osmium antimonide OsSb2 in Pnnm by HSEsol → theoretical minimum direct band gap 1.46 eV
CoPdO2 delafossite by r2SCAN+rVV10 → E_f -1.11 eV/atom
pyrite-type RuS2 by MS2 → volume per atom 14.9 Å³ per atom [experiment: volume 14.72 Å³/atom (diffraction)]
hexagonal Ni2P by BEEF-vdW → length of lattice vector a 5.899 angstrom, length of lattice vector c 3.379 angstrom [experiment: a = 5.859, c = 3.382 Å (diffraction)]
osmium germanide OsGe2 in C2/m by GGA-PBE → E_f -0.07 eV/atom
barium manganese oxide BaMnO3 in P6_3mc by r²SCAN (remark: with HSE06's ε∞) → maximum phonon frequency at Γ with the non-analytical term correction 695 cm-1
fluorite CdF2 by GGA-PBE (remark: without LO-TO splitting) → highest Γ-point phonon frequency 285 cm-1 [experiment: highest zone-centre phonon 315 cm⁻¹ (300 K, Raman scattering)]
ZnAl2O4 spinel in Fd-3m by revPBE (remark: the highest of several) → longitudinal optical phonon frequency at the Γ point 776 cm-1
defect chalcopyrite ZnGa2S4 by r2SCAN+D3 → theoretical minimum direct band gap 3.01 eV
Sr(OH)2 in Pnma by r2SCAN+rVV10 → length of lattice vector a 9.751 angstrom, lattice parameter b 3.887 angstrom, length of lattice vector c 6.011 angstrom
stibnite (Sb2S3), at the r2SCAN+rVV10 geometry by mTASK → theoretical minimum direct band gap 2.17 eV [experiment: smallest direct gap 1.72 eV (single crystal, direct, optical absorption)]
Os in P63/mmc by LAK → longitudinal sound speed cl 5.87 km s⁻¹, transverse sound velocity 3.49 km s⁻¹, Debye temperature θD 474 K [experiment: longitudinal speed of sound 5750 m/s (polycrystal, 293 K), transverse speed of sound 3340 m/s (hcp), Debye temperature 500 K (0 K)]
L12 FePd3 by r²SCAN → length of lattice vector a 3.869 angstrom [experiment: a = 3.854 Å (AuCu3 type, 296 K, partially ordered, 12% Pd on Fe sites, X-ray powder diffraction)]
rutile MgF2 in P4_2/mnm by B3LYP → volume per atom 11.1 Å³ per atom [experiment: volume 10.73 Å³/atom (diffraction)]
Mn3Al2Si3O12 in Ia-3d by vdW-DF2 → volume per atom 10.4 Å³ per atom [experiment: volume 9.81 Å³/atom (348 K, diffraction)]
CeN in Fm-3m by PBE0 → theoretical band gap 0.00 eV [experiment: band gap 0 eV (a metal, no gap)]